DFT results

Calculations on Ge₃Si₃N₈ (#44) with PBE+D3 yield a calculated direct gap Eg,dir of 2.054 eV. Calculations on wurtzite AlP (#186) (external pressure of 0.5 GPa) with r2SCAN+D3(BJ) yield a calculated direct gap Eg,dir of 2.977 eV. In experiments on AlP (phase not stated) at ambient pressure, the smallest direct gap is 3.62 eV (77 K). Calculations on the hafnium zirconium oxide HfZrO₄ (#7) ((010) biaxial strain, ε = +2.25%) with LDA yield a calculated bandgap energy of 3.62 eV. Calculations on the nickel germanide Ni₂Ge (#194) ((0001) biaxial strain, ε = -1%) with PBE yield an a of 3.988 Å, a c of 5.130 Å, a density of 8.932 g/cc, an average nearest-neighbour interatomic distance of 2.390 Å, a shortest Ni–X distance (X in the first shell) of 2.302 Å and a distance from Ni to its farthest first-shell neighbor of 2.635 Å. Experimentally, unstrained Ni2Ge (NiAs type, P63/mmc) has a = 3.95, c = 5.04 Å. With PET-MAD-S 1.6 (machine-learned potential), we obtain for a 2D sheet of niobium tungsten sulfide NbW₃S₈ (uniaxial strain of -1.2% parallel to the shortest primitive vector) an energy relative to the unstrained structure of 1.362 meV per atom and a uniaxial stress as force per unit width (positive for tension) of -1.343 N/m. Calculations on HfSiS (P4/nmm) with LDA yield a calculated bandgap energy of 0.00 eV. Experiment gives it a band gap of 0 eV (PbFCl-type tetragonal, metallic, no gap). Calculations on TiSnS₂Se₂ (#156) with PBE+D3(BJ) yield an E_form of -0.82 eV/atom. With PBE, we obtain for Hf3ZrO8 (Amm2) (remark: doubtful: it includes the strain energy of another functional's geometry) an E_form of -3.53 eV/atom. With r2SCAN+rVV10, we obtain for WSSe (P3m1) (on the lattice of GeSSe) an average DOS within approximately ±0.2 eV of the Fermi level of 0.387 states/eV per atom and a mean carrier speed at the Fermi energy of 3.059 10⁵ m/s. Calculations on intermetallic MnFe₃Pt₂Co₂ (#47) with PBEsol yield an average DOS within approximately ±0.2 eV of the Fermi level of 0.950 states/eV per atom, a degree of spin polarisation around EF of -21.96 % and a maximum site-projected spin moment of 2.985 μB. Calculations on a 2D sheet of tin tungsten selenide SnWSe₄ with PBEsol yield an average DOS within approximately ±0.2 eV of the Fermi level of 0.272 states/eV per atom. With HSE06, we obtain for the yttrium scandium aluminum nitride YSc₄AlN₆ (#6) ([001]–[010] shear strain: +2.4%) a calculated bandgap energy of 1.15 eV.